First-principles data

According to r²SCAN+U, Ni₂O₅P (I4₁/amd, tetragonal) has a largest atomic moment of 1.47 μB, a magnetisation of 0.42 T and a size of the spin polarisation at Fermi level of 100 %.
According to r²SCAN+U, Al3VO6 (C2) has a largest atomic moment of 1.49 μB, a magnetisation of 0.00 T and a lead of parallel spins over the best other order of -41 meV per magnetic atom.
According to r2SCAN, KCo2O4 (C2/m) (remark: the magnetic order is undecided) has a largest atomic moment of 0.39 μB, a magnetisation of 0.14 T, a size of the spin polarisation at Fermi level of 100 % and a lead of parallel spins over the best other order of 0.0 meV per magnetic atom.
According to r²SCAN+U, the lanthanum nickel oxide La₂Ni₂O₅ (Imm2, orthorhombic) has a largest atomic moment of 1.53 μB, a magnetisation of 0.00 T and a lead of parallel spins over the best other order of -91 meV per magnetic atom.
At the r2SCAN level, Na3Fe2O4 (C2221) shows a largest atomic moment of 3.60 μB, a magnetisation of 0.10 T and a lead of parallel spins over the best other order of -190 meV per magnetic atom.
At the r2SCAN level, the Y-Ga compound YGa (Pnma, orthorhombic) shows a largest atomic moment of 0.09 μB, a magnetisation of 0.06 T, a size of the spin polarisation at Fermi level of 38 % and a lead of parallel spins over the best other order of 10 meV per magnetic atom.
According to r²SCAN+U, tetragonal O₅PV₂ has a largest atomic moment of 1.92 μB, a magnetisation of 0.65 T and a lead of parallel spins over the best other order of 5 meV per magnetic atom. Experimentally, O5PV2 (C2/c) has an ordered moment of 1.4 μB (single crystal, for V, 4 K, single-crystal neutron diffraction). Experimentally, VP0.5O2.5 (alloy, C2/c) has a saturation moment per atom of 0.0675 μB (2 K, magnetisation).
At the r²SCAN+rVV10 level, KCrSnS4 (P21/m) shows a largest atomic moment of 2.76 μB, a magnetisation of 0.00 T and a lead of parallel spins over the best other order of -21 meV per magnetic atom.
At the r2SCAN level, Ba2LuWO6 (Fm-3m) shows a largest atomic moment of 0.41 μB, a magnetisation of 0.08 T and a lead of parallel spins over the best other order of 3 meV per magnetic atom.
At the r2SCAN level, the manganese silicide Mn₃Si (P6₃/mmc, hexagonal) shows a largest atomic moment of 3.35 μB, a magnetisation of 0.55 T, a size of the spin polarisation at Fermi level of 21 % and a lead of parallel spins over the best other order of -83 meV per magnetic atom. In experiments on Mn3Si (Heusler type, Fm-3m), the ordered moment is 0.2 μB (for Mn, Mn II site, approximate).
According to r²SCAN+U, MgNiFeO4 (Imma) has a largest atomic moment of 3.77 μB, a magnetisation of 0.00 T and a lead of parallel spins over the best other order of -56 meV per magnetic atom.
At the r²SCAN+U level, Br₂Mn₂O (I-4m2, tetragonal) shows a largest atomic moment of 4.03 μB, a magnetisation of 0.00 T and a lead of parallel spins over the best other order of -125 meV per magnetic atom.